DFT results

* trigonal Fe$_{2}$Co (P$\bar{3}$m1), (0001) biaxial strain, ε = +2.4%: PBEsol cell length a 4.049 angstrom, cell parameter along the c axis 2.403 angstrom, mass density 8.305 g/cm^3, mean distance to the closest neighbouring atom 2.403 angstrom, minimum distance from Co to its nearest neighbors 2.403 angstrom, longest center-to-vertex distance in the Co coordination polyhedron 2.466 angstrom
* CoNiAl (I4mm): PBEsol (remark: doubtful) cell length a 2.765 angstrom, cell parameter along the c axis 8.746 angstrom
* stannite CZGS: r²SCAN cell length a 5.279 angstrom, cell parameter along the c axis 10.62 angstrom, mass density 4.412 g/cm^3, mean distance to the closest neighbouring atom 2.273 angstrom, minimum distance from Ge to its nearest neighbors 2.255 angstrom, longest center-to-vertex distance in the Ge coordination polyhedron 2.255 angstrom [measured: a = 5.342, c = 10.513 Å (stannite, 300 K), density = 4.354 g/cm³ (stannite, 300 K, X-ray)]
* rhombohedral ordered Mg$_{0.25}$Cd$_{0.75}$Te (R3m): HSE06 cell length a 4.625 angstrom, cell parameter along the c axis 45.23 angstrom, mass density 5.184 g/cm^3, mean distance to the closest neighbouring atom 2.824 angstrom
* monoclinic selenium(IV) oxide (SeO$_{2}$) (Cc): HSE06+D3 cell length a 7.992 angstrom, b lattice parameter 13.58 angstrom, cell parameter along the c axis 4.295 angstrom, mass density 3.648 g/cm^3, mean distance to the closest neighbouring atom 1.665 angstrom, interaxial angle β in the conventional cell 119.9 deg [measured: SeO2 (downeyite, P42/mbc): density = 4.161 g/cm³ (X-ray)]
* NbWS2Se2 (Pm), +1.6% biaxial strain in the (001) plane: r2SCAN+D3(BJ) cell length a 5.825 angstrom, b lattice parameter 3.359 angstrom, cell parameter along the c axis 12.57 angstrom, mass density 6.737 g/cm^3, mean distance to the closest neighbouring atom 2.484 angstrom, minimum distance from S to its nearest neighbors 2.432 angstrom
* orthorhombic IrGe (Pnma), at a pressure of 12 GPa: r²SCAN cell length a 5.566 angstrom, b lattice parameter 3.390 angstrom, cell parameter along the c axis 6.257 angstrom, mass density 14.90 g/cm^3, mean distance to the closest neighbouring atom 2.458 angstrom, minimum distance from Ge to its nearest neighbors 2.458 angstrom [measured: IrGe (Pnma): a = 5.6, b = 3.494, c = 6.287 Å (295 K, powder X-ray diffraction, on the paper's own axes)]
* triclinic C$_{14}$H$_{12}$O$_{8}$S$_{4}$ (P$\bar{1}$), at a pressure of 1.5 GPa: r2SCAN+D3(BJ) cell length a 6.728 angstrom, b lattice parameter 7.338 angstrom, cell parameter along the c axis 8.219 angstrom, mass density 1.902 g/cm^3, mean distance to the closest neighbouring atom 1.248 angstrom, minimum distance from S to its nearest neighbors 1.731 angstrom [measured: C14H12O8S4 (P-1): a = 6.867, b = 7.878, c = 8.434 Å (single crystal, 100 K, single-crystal X-ray diffraction, on the paper's own axes)]
* orthorhombic PbSn$_{2}$Se$_{3}$ (Immm), (001) biaxial strain, ε = +0.75%: r²SCAN cell length a 4.321 angstrom, b lattice parameter 6.118 angstrom, cell parameter along the c axis 12.81 angstrom, mass density 6.681 g/cm^3, mean distance to the closest neighbouring atom 3.015 angstrom, minimum distance from Se to its nearest neighbors 3.000 angstrom
* monoclinic La$_{4}$AgPdSn$_{8}$ (Cm): r²SCAN cell length a 9.090 angstrom, b lattice parameter 9.025 angstrom, cell parameter along the c axis 9.747 angstrom, mass density 7.344 g/cm^3, mean distance to the closest neighbouring atom 2.898 angstrom, interaxial angle β in the conventional cell 103.5 deg
* rhombohedral FeNiF$_{6}$ (R$\bar{3}$): r²SCAN cell length a 4.949 angstrom, mass density 4.086 g/cm^3, mean distance to the closest neighbouring atom 1.888 angstrom
* GeSb2S4 (R3m), -0.8% biaxial strain in the (0001) plane: rev-vdW-DF2 cell length a 3.832 angstrom, cell parameter along the c axis 38.08 angstrom, mass density 4.572 g/cm^3, mean distance to the closest neighbouring atom 2.654 angstrom, minimum distance from S to its nearest neighbors 2.517 angstrom, longest center-to-vertex distance in the S coordination polyhedron 2.908 angstrom
* rhombohedral VHfCN (R3m), uniaxially strained by -1.5% along [1$\bar{1}$00]: r²SCAN cell length a 3.064 angstrom, cell parameter along the c axis 15.09 angstrom, mass density 10.28 g/cm^3, mean distance to the closest neighbouring atom 2.132 angstrom, minimum distance from V to its nearest neighbors 2.085 angstrom, longest center-to-vertex distance in the V coordination polyhedron 2.181 angstrom
* orthorhombic YNi$_{2}$B$_{2}$ (Fddd), uniaxially strained by -2% along [001]: r²SCAN cell length a 5.875 angstrom, b lattice parameter 9.112 angstrom, cell parameter along the c axis 9.107 angstrom, mass density 6.211 g/cm^3, mean distance to the closest neighbouring atom 2.099 angstrom, minimum distance from Y to its nearest neighbors 2.784 angstrom
* tetragonal Sr$_{3}$TiFe$_{2}$O$_{9}$ (P4/mmm), uniaxially strained by -0.8% along [110]: r²SCAN cell length a 3.853 angstrom, cell parameter along the c axis 11.61 angstrom, mass density 5.458 g/cm^3, mean distance to the closest neighbouring atom 2.080 angstrom, minimum distance from Ti to its nearest neighbors 1.926 angstrom, longest center-to-vertex distance in the Ti coordination polyhedron 1.971 angstrom
* orthorhombic CrIrTe (Cmcm), at a pressure of 4 GPa: rVV10 cell length a 3.781 angstrom, b lattice parameter 15.98 angstrom, cell parameter along the c axis 3.878 angstrom, mass density 10.54 g/cm^3, mean distance to the closest neighbouring atom 2.522 angstrom